## YGeSbTe$_4$ in Pnma
DFT-r2SCAN results
volume: 34.7 Å³ per atom

## ZrBaTe$_3$ in Pnma, temperature: 600, bands: hse06, carriers: electrons, doping: 19
AMSET without the carriers' screening of phonons (r2SCAN's bands fitted to HSE06's, with spin-orbit coupling) results
Seebeck coefficient with 10¹⁹ electrons per cm³ at 600 K by AMSET: -343 μV/K
peak power factor with electrons at 600 K by AMSET: 21.0 μW/(cm K²)
peak power factor with electrons at 600 K by AMSET along the best axis: 26.2 μW/(cm K²)
ratio of the best axis's peak power factor with electrons at 600 K by AMSET to the worst axis's at that doping: 1.7
peak figure of merit with electrons at 600 K for an assumed lattice: 0.81

## CdHgI$_4$ in P2/m
TASK results
calculated excess of the least direct gap over the band gap in TASK: 0.24 eV

## ZnSrSb$_2$ in Pnma
r2SCAN+rVV10 results
net magnetic moment: 0.00 μB per atom

## InYS$_2$ in R$\bar{3}$m
DFT-r2SCAN results
net magnetic moment: 0.00 μB per atom

## TaMg$_3$N$_3$F in Pm$\bar{3}$m
DFT-r2SCAN results
volume: 10.1 Å³ per atom

## AcHO in F-43m
DFT-r2SCAN results
shear modulus: 50 GPa
Young's modulus: 127 GPa

## zinc-blende BP, temperature: 300
DFT-HSE06 results
lattice thermal conductivity along c at 300 K by the Boltzmann equation in HSE06: 555.09 W/(m K)
lab value: thermal conductivity 350 W/(m K) (300 K)

## Ba2LaAs2Br in P-3m1, (0001) surface
DFT-r2SCAN results
remark: may be polar
surface energy: 0.64 J/m²

## Pt$_3$Ge$_2$Te in Pnma
r2SCAN+rVV10 results
net magnetic moment: 0.00 μB per atom

## AuIn3Te5 in C222
r2SCAN+rVV10 results
volume: 34.2 Å³ per atom

## NaSbSe$_2$ in P3$_1$12, carriers: both
DFT-HSE06 results
least vertical distance from the holes' band to the next, near its edge, in HSE06: 0.01 eV
greatest mass of either carrier in any direction in HSE06: 2.21 mₑ

## Al$_3$Ga$_2$SeI$_9$ in P1
DFT-r2SCAN results
volume: 44.3 Å³ per atom

## BiZn(OH)Te2·5H2O in Cm
HSE06 with spin-orbit coupling results
share of the conduction edge's spins on one axis in HSE06: 79 %
spin splitting at the conduction edge in HSE06: 193 meV
band gap with spin-orbit coupling in HSE06: 0.87 eV
spin splitting at the valence edge in HSE06: 129 meV
linear coefficient of the conduction edge's spin splitting in HSE06: 2.12 eV Å
overall share of the conduction edge's spins on one axis in HSE06: 79 %

## InMg$_3$B$_5$ in P$\bar{3}$m1
DFT-r2SCAN results
net magnetic moment: 0.00 μB per atom

## Bi$_2$Pt$_3$Sb in Cmcm
r2SCAN+rVV10 results
volume: 22.1 Å³ per atom

## Zn$_2$Be$_5$Cu$_2$Ni$_5$ in P4/mmm
DFT-r2SCAN results
volume: 9.7 Å³ per atom

## Y2InH in P4/nmm
DFT-r2SCAN results
remark: the magnetic order is undecided
largest atomic moment: 0.12 μB
magnetisation: 0.04 T
size of the spin polarisation at Fermi level: 51 %
lead of parallel spins over the best other order: 4 meV per magnetic atom

## Nb3TcSi8 in I4/mmm
DFT-r2SCAN results
net magnetic moment: 0.00 μB per atom

## Sn$_4$YLa$_3$O$_{14}$ in R$\bar{3}$m
DFT-HSE06 results
calculated band gap: 4.42 eV

## marcasite LiO$_2$ in Pnnm
DFT-r2SCAN results
calculated band gap: 0.42 eV

## InY$_2$SbO$_7$ in Imma, wavelength: 248, thickness: 2000, diameter: 50, bias: 3, gap: HSE06, bands: semilocal
HSE06, with r2SCAN's spin-orbit correction results
calculated band gap in the photodiode: 4.03 eV

## LuCuZnAsP in P3m1
DFT-r2SCAN results
net magnetic moment: 0.00 μB per atom

## Ga$_2$InN$_3$ in Cc
DFT-r2SCAN results
formation energy: -0.42 eV per atom